Simulation summary

PBE gives triclinic Sr5I2O12 (P1) (non-spin-polarized) a calculated least direct gap of 2.52 eV.
HSE06 gives Sr2Pb3F10 (R-3m) a calculated least direct gap of 6.19 eV.
r2SCAN gives orthorhombic SiO2 (silicon dioxide) (C222_1) a calculated least direct gap of 6.33 eV. When SiO2 (P42/mnm) is measured, the optical gap is 8.75 eV (single crystal, 290 K, optical absorption threshold).
HSE06 predicts that trigonal InSiSe3 (P-31m) has a calculated least direct gap of 2.11 eV.
HSE06 predicts that beta-manganese dioxide (P4_2/mnm) has a calculated least direct gap of 2.15 eV. Measurements on MnO2 (P42/mnm) find a band gap of 0.25 eV (pyrolusite).
HSE06 predicts that cubic K2NaWF6 (Fm-3m) has a calculated least direct gap of 3.13 eV.
HSE06 predicts that tetragonal LuSbO4 (I4_1/a) has a calculated least direct gap of 4.27 eV.
r2SCAN+U+rVV10 predicts that K3NaFeCl6 (P-1) has a calculated least direct gap of 3.27 eV.
HSE06 gives hexagonal Ho2(BF4)3F3 (P6_3/mmc) (remark: 4f levels left out) a calculated least direct gap of 8.98 eV.
HSE06 predicts that alpha-tin(II) sulfide (Pnma) has a calculated least direct gap of 1.17 eV. In the lab, SnS (Pnma) shows a smallest direct gap of 1.28 eV (orthorhombic puckered-layer (Pmcn), 300 K, polarized reflection/transmission).
HSE06 predicts that Rb2BaPuO6 (R-3) has a calculated least direct gap of 2.49 eV.
HSE06 gives tetragonal AgCa2YSe4 (I4/mmm) a calculated least direct gap of 2.96 eV.
HSE06 predicts that GaP (I-43d) has a calculated least direct gap of 1.98 eV, a density of 4.24 g/cm³ and an energy above competing phases of 254 meV/atom. Measurements on GaP (F-43m) find a smallest direct gap of 2.74 eV (gap at the Γ point) and a density of 4.133 g/cm³ (single crystal).
HSE06 gives tetragonal LiLuMo2O8 (I-4) a calculated least direct gap of 4.44 eV. When LiLuMo2O8 (scheelite-type, I41/a) is measured, the band gap is 3.58 eV.
HSE06 gives tetragonal Ta2NbI7 (I4/mmm) a calculated least direct gap of 0.55 eV.
HSE06 gives triclinic CsTlSn2Te6 (P1) a calculated least direct gap of 1.57 eV.
r2SCAN+U+rVV10 predicts that orthorhombic MnBrCl (P2_12_12_1) has a calculated least direct gap of 3.79 eV.
HSE06 gives trigonal YAgTe2 (P-3m1) a calculated least direct gap of 1.80 eV.
HSE06 gives tetragonal TlGa2F7 (I4/mmm) a calculated least direct gap of 4.29 eV.
HSE06 predicts that Sr2CeO4 (Pbam) has a calculated least direct gap of 4.27 eV.
r2SCANh predicts that rhombohedral BPS3 (R-3) has a calculated least direct gap of 4.16 eV, a density of 2.26 g/cm³ and an energy above competing phases of -19 meV/atom.
HSE06 gives trigonal Ca2ThBr6 (P3m1) a calculated least direct gap of 1.34 eV.
HSE06+D3 predicts that PtBrCl (Cm) has a calculated least direct gap of 2.86 eV, a density of 6.86 g/cm³ and an energy above competing phases of 43 meV/atom.
HSE06 predicts that cubic Cs2SbBrCl6 (Fm-3m) has a calculated least direct gap of 1.42 eV.
PBE0 predicts that LiLu2O3(OH) (Pm) has a calculated least direct gap of 6.39 eV and a density of 8.16 g/cm³.
PBE gives trigonal PdCl2 (palladium chloride) (P-3m1) a calculated least direct gap of 1.40 eV.
HSE06 gives MgHgMoO4 (F-43m) a calculated least direct gap of 4.43 eV.
HSE06 gives cubic Bi2O3 (bismuth(III) oxide) (Fd-3m) a calculated least direct gap of 4.22 eV. When Bi2O3 (β, tetragonal, P-421c) is measured, the band gap is 2.58 eV.
r2SCAN+D4 gives PICl6 (P-421m) a calculated least direct gap of 2.48 eV.
HSE06 predicts that orthorhombic SbSBr (antimony sulfobromide) (Pnma) has a calculated least direct gap of 2.57 eV. In experiments on SbSBr (Pnma), the band gap is 2.2 eV.
PBE0 predicts that tetragonal AcNbO4 (I4_1/a) has a calculated least direct gap of 6.93 eV and a density of 6.98 g/cm³.
HSE06 predicts that orthorhombic IrVO4 (P2_12_12) has a calculated least direct gap of 1.21 eV.